First-principles data

Mo3Ir (space group Pm-3n); r2SCAN; calculated band gap 0.00 eV [experiment: band gap 0 eV (a metal, no gap)]
tungsten vanadium oxide WV2O6 (space group C2, no. 5), no spin; r2SCAN; calculated band gap 0.00 eV
Cs2CrClBr5 (space group I4mm, no. 107), +2.4% biaxial strain in the (001) plane; HSE06; calculated band gap 0.00 eV
Ni3AgIn4 intermetallic (space group Im-3m, no. 229); r²SCAN+rVV10; calculated band gap 0.00 eV
Ta12RhAuSb2 (space group Pmm2), +1.6% biaxial strain in the (001) plane, other dimensions held; PBEsol; calculated band gap 0.00 eV
In2AlGa3Se6 (space group P-1), P-1 order with 40% unlike pairs; rev-vdW-DF2; calculated band gap 0.80 eV
B4P3As (space group I-42m), -3% uniaxial strain along [001]; HSE06; calculated band gap 1.35 eV
Pd3Mg7 intermetallic (space group Im-3m, no. 229), on the lattice of Pd3In7; mBEEF; calculated band gap 0.00 eV
Rh5Al3 (space group Cmmm), -0.5% biaxial strain in the (001) plane; PBEsol; calculated band gap 0.00 eV
C12H10CuN12 (space group P-1, no. 2); HSE06+D3(BJ); calculated band gap 3.77 eV
La2NiO4 (space group Cmce); HSE06 (remark: doubtful: the run may have ended in a false, metastable or unconverged electronic or spin state); calculated band gap 0.00 eV [experiment: optical gap 4.0 eV (for charge-transfer excitations, at an unstated temperature)]
vacancy-ordered double perovskite Rb2SeBr6; r²SCAN0; calculated band gap 3.42 eV